Q: What does r²SCAN+rVV10 give for CrC₂O₄F₆ [R-3m, no. 166]?
A: The D_calc is 2.15 g/cm^3, the energy relative to competing phases is 176 meV per atom and the atomisation energy per atom is 4.51 eV atom⁻¹.

Q: What does r²SCAN+rVV10 give for CaPr3Te4 [Pm-3m] (remark: 4f levels left out)?
A: The theoretical Eg is 0.00 eV.

Q: What does r²SCAN give for Pd4CdSi3 [Pmn21]?
A: The B0 is 137 GPa.

Task: estimate the HSE06 result for CsBaSb [P4/nmm].
Answer: theoretical Eg 1.57 eV

Q: What does r²SCAN+rVV10 give for Ag₂HgAl₂ [I4/mmm, no. 139]?
A: The degree of current spin polarization (negative when minority-spin dominated) is 0.00 %, the vF (rms) is 11.35 10⁵ m/s, the smallest principal value of the plasma frequency tensor is 6.13 eV, the resistivity–mean free path product is 9.0 10⁻¹⁶ Ω m², the product of bulk resistivity and mean free path along the most favourable axis is 7.5 10⁻¹⁶ Ω m² and the ρ × λ (worst-case axis) is 15.4 10⁻¹⁶ Ω m².

Task: estimate the HSE06 result for ZnGaAlGeN₄ [Pc, no. 7].
Answer: theoretical Eg 3.87 eV

Task: estimate the PBEsol, with the gap widened to HSE06's result for zinc blende AlSb (carriers: electrons).
Answer: ion-clamped dielectric constant (Eg increased to the HSE06 value) 10.5 and static dielectric constant with the band gap corrected to the HSE06 value 11.8

Q: What does r²SCAN give for scheelite LaNbO₄ (remark: without LO-TO splitting)?
A: The top zone-centre optical mode is 807 cm⁻¹.
Measurements on LaNbO4 (C2/c) find a highest zone-centre phonon of 803 cm⁻¹ (at room temperature, by Raman spectroscopy, on a polycrystal).

Q: What does r²SCAN give for Mg2Pt3O8 [P63mc] (temperature: 300)?
A: The c-axis lattice thermal conductivity at room temperature from the Boltzmann transport equation with r2SCAN is 7.35 W/(m·K).

Q: What does r²SCANh give for Ga₂GeSi₂As₂Se₂ [C2, no. 5]?
A: The theoretical Eg^dir is 2.33 eV and the D_calc is 4.60 g/cm^3.

Task: estimate the r²SCAN result for ScHf4MoTc2O [P4/mmm].
Answer: D_calc 11.66 g/cm^3, energy relative to competing phases 74 meV per atom, atomisation energy per atom 6.52 eV atom⁻¹ and density of states at the Fermi level 0.74 per eV per atom

Q: What does r²SCAN+rVV10 give for the (100) face of Bi₂Nb₃Te₅ [I-43m, no. 217]?
A: The surface energy γ is 1.15 J/m².

Q: What does scattering in proportion to the density of states in r²SCAN with spin-orbit coupling give for Cu₂ZnTiTe₄ [P3₁, no. 144] (temperature: 900, doping: 19)?
A: The n-type Seebeck coefficient S (10¹⁹ cm⁻³, 900 K, DOS-proportional scattering) is -519 μV K⁻¹ and the p-type Seebeck coefficient S (10¹⁹ cm⁻³, 900 K, DOS-proportional scattering) is 411 μV K⁻¹.

Q: What does HSE06 give for CeThO₄ [R-3m, no. 166]?
A: The net magnetization is 0.00 μB per atom.

Q: What does r²SCAN give for Sc3TiN4 [Pm-3m]?
A: The vF (rms) is 7.01 10⁵ m/s, the plasma frequency along the a axis is 4.40 eV, the intraband plasma frequency for b-axis polarisation is 4.40 eV and the ωp (E ∥ c) is 4.40 eV.

Task: estimate the r²SCAN+rVV10 result for the (120) surface of orthorhombic ZnGeN2 [Pna21].
Answer: surface energy γ 2.08 J/m²